At the r2SCAN level, Fe₅GaAl₂ [#139] (remark: doubtful: it relaxed to a cell whose proportions differ from the given one's by over 8%) shows a net spin moment of 1.49 μB/atom.
According to WC, NaCl-type erbium phosphide (biaxially strained by +1.2% in the (110) plane) (remark: not the ground state; doubtful: the run may have ended in a false, metastable or unconverged electronic or spin state) has a net spin moment of 1.39 μB/atom.
At the r2SCAN level, BaFe2Ga5 [Immm] shows a net spin moment of 0.56 μB/atom.
At the PBEsol level, FeRuCo₁₆ [#12] shows a net spin moment of 1.58 μB/atom.
According to r2SCAN, Nb₂Co₇ [#12] (biaxially strained by -0.8% in the (100) plane) has a net spin moment of 0.99 μB/atom.
According to HSE06, MnFe₂CoNi [#42] (+2% [010] uniaxial strain, lateral dimensions fixed) has a net spin moment of 2.37 μB/atom.
At the MGGAC level, fcc cobalt (-3% [001] uniaxial strain, lateral dimensions fixed) shows a net spin moment of 1.79 μB/atom. Experimentally, unstrained Co (fcc, Fm-3m) has a saturation moment per atom of 1.75 μB.
According to PBEsol, cerium oxyfluoride (CeOF) [#194] has a net spin moment of 0.33 μB/atom.
According to r2SCAN, Co₃NiAl₂ [#8] (biaxially strained by +1.6% in the (100) plane) has a net spin moment of 0.84 μB/atom.
According to r2SCAN, MnGaAl₃ [#74] (FM) has a net spin moment of 0.34 μB/atom.
At the r2SCAN level, PbMoF₆ [#148] shows a net spin moment of 0.25 μB/atom.
According to HSE06, americium(II) iodide (AmI₂) [#14] has a net spin moment of 2.33 μB/atom.
According to PBEsol, Ti₂CrCoPt₂Al₂ [#47] (-0.75% uniaxial deformation along [100]) has a net spin moment of 0.08 μB/atom.
At the PBEsol+SOC level, FePtPdNi₅ [#123] shows a net spin moment of 0.79 μB/atom.
According to PBEsol, Mn₂RuAuSb₂ [#115] has a net spin moment of 1.18 μB/atom.
According to PBEsol, cubic Laves phase YCo₂ [#227] (biaxially strained by +1.6% in the (111) plane) has a net spin moment of 0.58 μB/atom. Experimentally, unstrained YCo2 (amorphous) has a saturation moment per atom of 1.07 μB (per Co atom, extrapolated to 0 K).
At the HSE06 level, Sn₂VMo₂Te₁₀ [#164] shows a net spin moment of 0.08 μB/atom.
According to HSE06, Co₃Ni₃Cu [#8] has a net spin moment of 1.25 μB/atom.
According to WC, CuCrTe₂ [#166] has a net spin moment of 0.75 μB/atom.
At the vdW-DF-C09 level, Pt₂PdMn₃ [#156] (ferromagnetic (11-20) sheets with alternating magnetization) shows a net spin moment of 0.00 μB/atom.
At the LDA level, YMnFeGe₂ [#119] shows a net spin moment of 0.55 μB/atom.
At the WC level, MnCo₂ [#227] (constrained to the TiCo₂ lattice) shows a net spin moment of 2.21 μB/atom.
According to MS0, Cr₂Pt₃ [#139] (remark: doubtful) has a net spin moment of 1.04 μB/atom.
According to MS2, CsRbVF₂Br₄ [#119] has a net spin moment of 0.11 μB/atom.
According to r2SCAN, manganese monoboride (MnB) [#63] (biaxially strained by +0.8% in the (010) plane) has a net spin moment of 1.01 μB/atom. As measured, unstrained MnB (Cmcm) has a saturation moment per atom of 0.77 μB (10 K, vibrating-sample magnetometry).
According to LDA, PtCo₂Ni₂Al₅ [#160] (remark: doubtful) has a net spin moment of 0.00 μB/atom.
According to PBEsol, TiTaV₂O₆ [#146] has a net spin moment of 0.36 μB/atom.
According to r2SCAN, HfFe₄Al₈ [#139] (at p = 2.5 GPa) has a net spin moment of 0.46 μB/atom.
At the MS-B86bl level, Co₅Al₄Ge [#123] shows a net spin moment of 0.17 μB/atom.
According to rev-vdW-DF2, HfZrVS6 [P3m1] has a net spin moment of 0.11 μB/atom.
According to BLYP, MgV₂O₄ [#141] (at p = 10 GPa) has a net spin moment of 0.00 μB/atom.
According to HSE12, MnCo2In [Fm-3m] has a net spin moment of 1.98 μB/atom.